Compound; Symmetry; Case; Method; Remark; Result; observed
triclinic Li7Cd5GaGe3O16; P1, No. 1; -; DFT-r2SCAN; -; "mass per unit volume 4.97 g/cm^3; energy relative to the most stable decomposition products 25 meV atom⁻¹; cohesive energy per atom 4.25 eV/atom"; -
CuZnBeSi4BN8; Pmn21; -; DFT-HSE06; -; E_form -0.92 eV/atom; -
tetragonal K-Bi compound KBi2; P4/nmm, No. 129; -; r2SCAN+rVV10; -; V/N 42.1 A^3/atom; -
tetragonal sodium gadolinium oxide NaGdO2; I41/amd, No. 141; -; DFT-r2SCAN; -; "rigidity modulus 56 GPa; Young's modulus (Y) 141 GPa"; -
tetragonal Ti-V-W-Ag compound Ti2V10W3Ag5; P4/nmm, No. 129; -; DFT-r2SCAN; -; "largest atom-resolved magnetic moment 0.95 Bohr magnetons; magnetisation μ0M 0.00 T; magnitude of the spin polarisation P at the Fermi energy 0.00 %; energy gain of the FM state over the most stable alternative spin configuration -9.3 meV per magnetic atom"; -
orthorhombic terbium molybdenum silicide TbMoSi; Pmmn, No. 59; -; DFT-r2SCAN; "4f moments left out; the magnetic order is undecided"; magnetic moment 0.00 Bohr magnetons per atom; -
(10-11)-oriented hexagonal titanium cobalt silicide Ti2Co3Si surface; P63/mmc, No. 194; -; DFT-r2SCAN; -; work function φ 3.86 eV; -
monoclinic scandium platinum silicide Sc3Pt7Si4; C2/m, No. 12; -; DFT-r2SCAN; -; V/N 15.9 A^3/atom; -
Ag2In6Ga2As7Te3; C2; -; DFT-r2SCAN; -; DOS at EF 0.163 per eV per atom; -
rhombohedral barium bismuth oxide Ba7Bi2O12; R32, No. 155; -; r2SCAN+rVV10; -; magnetic moment 0.00 Bohr magnetons per atom; -
(021)-oriented orthorhombic GaGe2Si15Te2 surface; Cmc21, No. 36; -; r2SCAN+D4; perhaps lowered by a distortion; surface energy per unit area 1.45 J/m^2; -
monoclinic CsNaLa2Th5Sb8; P2/m, No. 10; -; r2SCAN+rVV10; -; magnetic moment 0.00 Bohr magnetons per atom; -
WZ GaAs; -; -; derived from HSE06, and from the study of doping limits (r2SCAN, against HSE06's band edges); -; width of the Fermi-level window between the doping limits 2.58 eV; -
orthorhombic MoTe2O7; Pmn21, No. 31; -; r2SCAN+rVV10; -; "rigidity modulus 18 GPa; Young's modulus (Y) 45 GPa"; -
monoclinic MgZn5BeAl10GeO24; Cm, No. 8; -; DFT-r2SCAN; -; "mass per unit volume 4.60 g/cm^3; energy relative to the most stable decomposition products 26 meV atom⁻¹; cohesive energy per atom 5.69 eV/atom"; -
orthorhombic EuICl; Pmmn, No. 59; -; DFT-HSE06; -; calculated minimum direct energy gap 3.41 eV; -
orthorhombic cadmium telluride CdTe; Pnnm, No. 58; Sb_Te defect; r2SCAN+rVV10, against HSE06's band edges; -; "donor ionisation energy (EC − ED) 1.06 eV; acceptor level above the VBM 0.54 eV; energy separation between the deepest defect level and the nearest band edge 0.54 eV; acceptor-related emission peak energy 0.88 eV; defect capture barrier Eb (classical) 0.72 eV"; -
Na2(NH3)H2; Cm; -; r2SCAN+rVV10; -; "rigidity modulus 8 GPa; Young's modulus (Y) 21 GPa"; -
tetragonal cesium rhodium copper phosphide Cs2Rh2Cu4P5; I4/mmm, No. 139; -; DFT-r2SCAN; -; "mass per unit volume 5.57 g/cm^3; energy relative to the most stable decomposition products 38 meV atom⁻¹; cohesive energy per atom 3.91 eV/atom; DOS at EF 0.36 per eV per atom"; -
Rb2PdH4; P42/mnm; -; DFT-r2SCAN; -; bulk modulus B0 14 GPa; -
orthorhombic AsP; Pnma, No. 62; -; DFT-HSE06; -; calculated bandgap energy 0.00 eV; P0.5As0.5 (alloy, Cmce): band gap 0.26 eV (absorption edge from polarised infrared reflection)
Ca9ReO9; P4/nmm; -; DFT-r2SCAN; -; "mass per unit volume 4.38 g/cm^3; energy relative to the most stable decomposition products 74 meV atom⁻¹; cohesive energy per atom 5.70 eV/atom; DOS at EF 0.05 per eV per atom"; -
(11-20)-oriented trigonal magnesium indium chromium nitride Mg3In28CrN32 surface; P3m1, No. 156; spin-restricted; DFT-r2SCAN; -; surface energy per unit area 1.59 J/m^2; -
monoclinic TaSbO5; Cc, No. 9; -; r2SCAN+rVV10; -; bulk modulus B0 149 GPa; -
Mg2Ta2Mo3N8; Cmc21; -; DFT-PBEsol; -; calculated minimum direct energy gap 0.21 eV; -
orthorhombic Ru-Zn compound Ru3Zn; Pmma, No. 51; -; DFT (LDA); -; "rigidity modulus 121 GPa; Young's modulus (Y) 317 GPa"; -
(130)-oriented orthorhombic Zr4GeN2 surface; Cmcm, No. 63; -; DFT-r2SCAN; -; work function φ 3.52 eV; -
monoclinic MgPtO2(OH)2; C2/c, No. 15; -; DFT-r2SCAN; -; "mass per unit volume 6.19 g/cm^3; energy relative to the most stable decomposition products -44 meV atom⁻¹; cohesive energy per atom 4.38 eV/atom"; -
spinel CuZr2S4; -; -; DFT-r2SCAN; -; V/N 20.1 A^3/atom; -
(100)-oriented monoclinic MgCd3GeS6 surface; Cc, No. 9; -; DFT-r2SCAN; -; surface energy per unit area 0.41 J/m^2; -
tetragonal cesium sodium barium hydride CsNa2Ba2H7; I4/mmm, No. 139; -; HSEsol; -; calculated bandgap energy 3.46 eV; -
tetragonal Pt-Ag-Hg compound Pt2Ag2Hg3; I4/mmm, No. 139; -; DFT-r2SCAN; -; V/N 19.1 A^3/atom; -